CaZnSnN2 (Pbcn)
functional: r2SCAN meta-GGA
formation energy: -0.57 eV/atom

rhombohedral Ra5Pb2Po2Te2 (R-3m)
functional: r2SCAN meta-GGA
density: 7.13 g/cm³
energy above the convex hull of competing phases: 31 meV/atom
cohesive energy: 3.48 eV/atom
Fermi-level density of states: 0.04 per eV per atom

triclinic MoNi3As3 (P1)
functional: r2SCAN+rVV10
mean atomic volume: 13.9 Å³/atom

orthorhombic PdB (Pnma)
functional: r2SCAN meta-GGA
theoretical bandgap: 0.00 eV

monoclinic TiMn3RuP4 (C2/m)
functional: r2SCAN+rVV10
formation energy: -0.70 eV/atom

I-Cu2WS4 (I-42m)
functional: r2SCAN+D4
magnetization M: 0.00 Bohr magnetons per atom

rhombohedral SrTi2H6 (R-3m)
functional: r2SCAN meta-GGA
formation energy: -0.52 eV/atom

beta-trigermanium tetranitride (P6_3/m)
functional: r2SCAN meta-GGA
density: 5.27 g/cm³
cohesive energy: 4.56 eV/atom
experiment: Ge3N4 (phase not stated): density 5.25 g/cm³ (300 K)

triclinic CsAlSn4S10 (P-1)
functional: r2SCAN+rVV10
formation energy: -0.77 eV/atom

tetragonal TiSi2N4 (P4_122)
functional: r2SCAN meta-GGA
density: 4.18 g/cm³
energy above the convex hull of competing phases: 252 meV/atom
cohesive energy: 5.91 eV/atom

Ruddlesden–Popper Sr2FeO3F
functional: r2SCAN+U
density: 5.04 g/cm³
energy above the convex hull of competing phases: 3 meV/atom

monoclinic Pd2SnRuTe6 (P2_1/c)
functional: r2SCAN+rVV10
formation energy: -0.31 eV/atom

orthorhombic LaZnO2 (Amm2)
functional: r2SCAN meta-GGA
magnetization M: 0.00 Bohr magnetons per atom

HgGaTeSeBr (Cm)
functional: r2SCAN+rVV10
formation energy: -0.51 eV/atom

La2NiInO6 (P-1)
functional: r2SCAN+U
mean atomic volume: 12.8 Å³/atom

hexagonal cadmium monoxide (P6_3/mmc)
functional: the learned potential PET-MAD, at its own relaxed structure and not DFT's
equilibrium volume predicted by a machine-learned interatomic potential: 15.30 Å³/atom
MLFF-predicted E_form after MLFF relaxation: -1.228 eV/atom
ΔE_MLIP vs. competing phases (all phases MLIP-relaxed): 47 meV/atom
experiment: CdO (Fm-3m): volume 12.95 Å³/atom (diffraction); CdO (monteponite, Fm-3m): formation enthalpy -258.2 kJ/mol

Co5AlSi2 (P4/mmm)
functional: PBEsol+DMFT at 600 K with a fixed double counting
spectral weight on magnetic ions normalised to the total at the poorer edge of the DMFT energy gap, assigned 0 if there is no gap or a broad band sets it: 0.00 %

orthorhombic CaRu2O5 (Pbam)
functional: r2SCAN meta-GGA
formation energy: -1.66 eV/atom

orthorhombic Mg3V2O5 (Immm)
functional: r2SCAN+U
mean atomic volume: 9.6 Å³/atom

hexagonal Ti5BAs3 (P6_3/mcm)
functional: r2SCAN meta-GGA
bulk modulus B0: 157 GPa

hexagonal Sc2B (P6_3/mmc)
functional: r2SCAN meta-GGA
remark: the magnetic order is undecided
largest site-resolved magnetic moment: 0.44 Bohr magnetons
spontaneous magnetization: 0.11 T
Fermi-level spin polarization magnitude: 10 %
energy of the lowest non-ferromagnetic order relative to the ferromagnetic state: 3 meV per magnetic atom

tetragonal ZrCoRh2 (P4/mmm)
functional: DFT (PBEsol)
magnetization M: 0.00 Bohr magnetons per atom

tetragonal Zr2AlSb2 (P4/nmm)
functional: r2SCAN+rVV10
theoretical bandgap: 0.00 eV

tetragonal ZnIn2SnSb4 (I-42m)
functional: r2SCAN+rVV10
magnetization M: 0.00 Bohr magnetons per atom